Calculated properties

When Si3GeC6 (Cm) (biaxially strained by -1.5% in the (100) plane) is calculated with RS-DDH, the calculated min. direct gap is 1.853 eV.

We ran TASK on LaYCu2S4 (P-3m1) (biaxially strained by -0.75% in the (11-20) plane) and found that its calculated min. direct gap is 2.993 eV.

When GaAl6BN8 (P-4m2) is calculated with hybrid DFT (HSE06), the calculated min. direct gap is 4.500 eV.

We ran hybrid DFT (HSE06) on In3AlSb3As (Cm) ([100] axis strained by -1.5%, remaining dimensions unchanged) and found that its calculated min. direct gap is 0.537 eV.

When CsBr2 (C2/m) is calculated with evGW0@r²SCAN, the calculated min. direct gap is 4.300 eV.

When K2Li2PbO4 (C2/m) is calculated with DFT (r2SCAN), the calculated min. direct gap is 2.341 eV.

When SiCl4 (I-42m) is calculated with DD-r²SCANH, the calculated min. direct gap is 10.09 eV.

When BSe (R-3m) (-1% biaxial strain in the (0001) plane) is calculated with r²SCAN+D3(BJ), the calculated min. direct gap is 3.389 eV.

When Ca2Zn2SeS3 (C2) is calculated with DSH, the calculated min. direct gap is 3.867 eV.

We ran HSEsol on γ′-GaSe (ε_biax = -4.5% in the (0001) plane, all other strains zero) and found that its calculated min. direct gap is 2.724 eV. In experiments on unstrained GaSe (ε, P-6m2), the smallest direct gap is 2.13 eV (single crystal, 4.2 K, magneto-optical absorption).

We ran HISS on Rb2AsBr5 (I4mm) and found that its calculated min. direct gap is 3.949 eV.

We ran DD-RSH-CAM on KRbLi2ZrTe4 (P2) and found that its calculated min. direct gap is 3.022 eV.

When CaCuTeF (P4/nmm) (-0.75% biaxial strain in the (001) plane) is calculated with DFT (PBEsol), the calculated min. direct gap is 1.796 eV.

We ran hybrid DFT (HSE06) on Cd4HgS4Te (Imm2) (+2% biaxial strain in the (001) plane, other dimensions held) and found that its calculated min. direct gap is 1.052 eV, its E_strain is 7.671 meV/atom and its mean in-plane normal stress in the tension-positive convention is 2.153 GPa.

When AsTeBr (P63mc) is calculated with PBEsol+D3(BJ), the calculated min. direct gap is 0.783 eV.

When cubic perovskite CsMgCl3 (Pm-3m) is calculated with hybrid DFT (HSE06), the calculated min. direct gap is 5.729 eV. Measurements on CsMgCl3 (P63/mmc) find a band gap of 8.5 eV.

We ran HISS+SOC on CaLaZnNbO6 (P1) and found that its calculated min. direct gap is 5.881 eV.

When Mg3HgZn2Te6 (P3m1) is calculated with DFT (LDA), the calculated min. direct gap is 0.678 eV.

When Cl (Fmmm) (under 2 GPa pressure) is calculated with HSE06+D3(BJ), the calculated min. direct gap is 2.409 eV.

When AgZn2InO4 (I-42m) is calculated with HISS, the calculated min. direct gap is 2.054 eV and the mh* (harmonic average over directions) is 0.906 m0.

When CaLaBiTe (R3m) is calculated with hybrid DFT (HSE06), the calculated min. direct gap is 1.439 eV.

We ran HSE03 on AgAuBr2Cl2 (P-1) (-1.5% biaxial strain in the (001) plane) and found that its calculated min. direct gap is 1.207 eV.

We ran DFT (PBEsol) on CsKIn2O2 (Cm) (applied [001]–[010] shear of +1.2%) and found that its calculated min. direct gap is 1.270 eV.

We ran WC on Mg2Zn2Se3Te (Cm) and found that its calculated min. direct gap is 0.704 eV.